Simulation summary

Crystal; Space group; Case; experiment; Functional; Remark; Result
MoO2 (molybdenum dioxide); Pa-3, no. 205; on the lattice of RuO2; -; HSE; -; "density of states within about 0.4 eV of the Fermi level 0.127 states/eV per atom; spin polarisation near the Fermi level 99.71 %; largest spin moment on one atom 1.893 μB"
InGaS3; P6_1, no. 169; +2% biaxial strain in the (0001) plane, other dimensions held; unstrained InGaS3 (P61): band gap = 2.73 eV (imaging spectroscopic ellipsometry); GGA-PBEsol; -; calculated band gap 2.01 eV
La2Rh3Ag; R-3m; -; -; PET-MAD-S 1.6 (machine-learned potential); -; "elastic constant C44 14.61 GPa; Poisson's ratio (Hill average) 0.403; longitudinal speed of sound in a polycrystal 3.866 km/s; transverse speed of sound in a polycrystal 1.556 km/s; elastic Debye temperature 194.8 K"
CoPd7; Fm-3m, no. 225; -; -; r²SCAN+rVV10; -; calculated band gap 0.00 eV
Ca2AgSbS4; Imma, no. 74; Imma order with 46% unlike pairs; -; MACE-MPA-0 (machine-learned potential); -; energy relative to the P2/m order 0.717 meV/atom
KBaP; F-43m, no. 216; +1.2% biaxial strain in the (110) plane; -; AK13; doubtful; hole mass (harmonic mean over directions) 1.933 m_e
Pd2Au8InSn; P-1; -2.25% biaxial strain in the (001) plane; -; PET-OMat-S (machine-learned potential); -; volume 18.1 Å³ per atom
LaHgGa; P6_3/mmc, no. 194; -; -; PET-OMat-S (machine-learned potential); -; energy of formation -0.54 eV per atom
PtZr2Se3Te2S; Cm, no. 8; -; -; DFT-LDA; -; density of states within about 0.2 eV of the Fermi level 0.335 states/eV per atom
MgCd2Sn2Se5; R-3m, no. 166; -; -; GGA-PBEsol; -; volume 23.5 Å³ per atom
Fe2Co5Ni; I4/mmm; -; -; GGA-PBEsol; -; lowest optical phonon at the zone centre (negative if imaginary) 119.5 cm⁻¹
LiTaO2; P3m1; P3m1 order with 38% unlike pairs; -; MACE-MPA-0 (machine-learned potential); -; "highest zone-centre vibration of the computed cell 633.0 cm⁻¹; energy relative to the P63/mmc order 184.6 meV/atom"
Ba6Mo2N6O; R-3, no. 148; -; -; GGA-PBEsol; without LO-TO splitting; top optical phonon 837 cm⁻¹
Lu (lutetium); P6_3/mmc, no. 194; -; volume = 29.69 Å³/atom (diffraction); GGA-PBEsol; -; volume 27.5 Å³ per atom
TiS2; -; sheet, +1% biaxial strain in its plane; -; SevenNet-l3i5 (machine-learned potential); without LO-TO splitting; top optical phonon 379 cm⁻¹
InAl5As3Bi3; P3m1, no. 156; -; -; MS1; -; energy of formation -0.17 eV per atom
Zn2SO4; P2/c, no. 13; -; -; rev-vdW-DF2; -; mean electron mass 0.39 electron masses
NbNiPt; Pma2, no. 28; -; -; HISS; -; calculated band gap 0.00 eV
Bi2Te3; R-3m; -; formation enthalpy = -79.21 kJ/mol, or -0.1642 eV/atom (powder, 298 K, EMF of concentration cells); r²SCAN; -; energy of formation 0.04 eV per atom
SrLaRu2Ge2; P4mm, no. 99; -; -; HSE; -; "elastic constant C33 34.95 GPa; elastic constant C44 26.22 GPa; Poisson's ratio (Hill average) 0.209; longitudinal speed of sound in a polycrystal 3.786 km/s; transverse speed of sound in a polycrystal 2.295 km/s; elastic Debye temperature 265.8 K"
Cs2InBiBr6; Fm-3m, no. 225; +2% biaxial strain in the (001) plane; -; r²SCAN; -; "hole mass (harmonic mean over directions) 0.106 m_e; energy relative to the unstrained cell 3.783 meV/atom; mean in-plane stress, positive in tension 0.744 GPa"
MgZnLa2Al2; Immm, no. 71; -; -; GGA-PBEsol; -; energy of formation -0.27 eV per atom
Nb2BiS6; C2/m, no. 12; -1.5% biaxial strain in the (001) plane; -; DFT-LDA; -; density of states within about 0.2 eV of the Fermi level 0.211 states/eV per atom
PuMg2; Fd-3m, no. 227; -; -; r²SCAN; "doubtful; without LO-TO splitting"; top optical phonon 331 cm⁻¹
Co3Al2; P4/mmm, no. 123; -; -; GGA-PBEsol; doubtful; net moment 0.40 μB per atom
C10H2F4O2Se; P-1, no. 2; -; -; rVV10; without LO-TO splitting; top optical phonon 3192 cm⁻¹
NbCr3C4; Fmm2, no. 42; -; -; PBEsol+DMFT; -; calculated band gap 0.00 eV
Sc4SnAsTe2; P2/m; -; -; r²SCAN-L; -; density of states within about 0.2 eV of the Fermi level 0.381 states/eV per atom
MgCa2ZnO4; Pmm2, no. 25; -; -; rev-vdW-DF2; -; hole mass (harmonic mean over directions) 1.333 m_e
AlTa3C4; C2/m; -; -; GGA-PBEsol; -; density of states within about 0.2 eV of the Fermi level 0.248 states/eV per atom
YSc2In2N5; R3m; +1.5% uniaxial strain along [0001], other dimensions held; -; MACE-MPA-0 (machine-learned potential); -; "energy relative to the unstrained cell 3.057 meV/atom; uniaxial stress, positive in tension 5.063 GPa"
Sr2CoPO6; Fm-3m, no. 225; -; -; GGA-PBEsol; -; "density 5.737 g/cm³; mean distance to the nearest neighbour 1.939 Å; lattice constant a 7.478 Å; mean distance from the P site to its 6 nearest neighbours 1.725 Å"